DFT results

At the r2SCAN meta-GGA level, HfPtAl (space group P-62m) shows a volume of 17.3 Å³/atom.
According to optB86b-vdW, Bi2Sn3Se6 (space group Pnma, no. 62) has a volume of 28.4 Å³/atom.
At the r2SCAN meta-GGA level, Ca2SbH (space group Cmcm, no. 63) shows a volume of 24.1 Å³/atom.
At the r2SCAN meta-GGA level, Hf3Se4 (space group Cmmm, no. 65) shows a volume of 21.6 Å³/atom.
At the r2SCAN meta-GGA level, Gd2Co2Cu (space group Immm, no. 71) shows a volume of 18.4 Å³/atom.
At the DFT (PBEsol) level, Ti5Ga4 (space group P63/mcm, no. 193) shows a volume of 15.5 Å³/atom. Experimentally, Ti5Ga4 (P63/mcm) has a volume of 16.21 Å³/atom (diffraction).
According to r2SCAN meta-GGA, Ta2CoB2 (space group Immm) has a volume of 10.9 Å³/atom.
According to r2SCAN meta-GGA, D019 Co3Pt has a volume of 12.0 Å³/atom.